Computed values

We ran PBE0@PBE on Ge2Ta2O7 [Fd-3m] and found that its theoretical min. direct gap is 4.355 eV.

We ran GW (G₀W₀@PBE) on B2 CsCl (+0.5% isotropic strain within the (001) plane) and found that its theoretical min. direct gap is 7.425 eV. Experiment gives unstrained CsCl (Pm-3m) a band gap of 8.0 eV.

When La2Sr3K2O7 [Immm] (uniaxially strained by -1.2% along [100]) is calculated with DFT (PBEsol), the theoretical min. direct gap is 2.168 eV.

When YNbO4 [P-4m2] is calculated with GW (G₀W₀@PBE), the theoretical min. direct gap is 3.213 eV. In the lab, YNbO4 (C2/c) shows an optical gap of 4.4 eV (at an unstated temperature, from Tauc plots of transmittance, on a single crystal).

When NbKO3 [Amm2] (Amm2 starting geometry) is calculated with WC, the theoretical min. direct gap is 3.019 eV.

When MgAl2O4 spinel [Fd-3m] is calculated with B3LYP, the theoretical min. direct gap is 7.598 eV.

We ran DFT (PBEsol) on a 2D sheet of MoSe2 (+2.4% in-plane uniaxial strain perpendicular to the shortest lattice vector, other dimensions fixed) and found that its theoretical min. direct gap is 1.467 eV.

We ran TPSS on Al3PAs2 [Imm2] (using the Ga3PAs2 cell parameters) and found that its theoretical min. direct gap is 1.650 eV.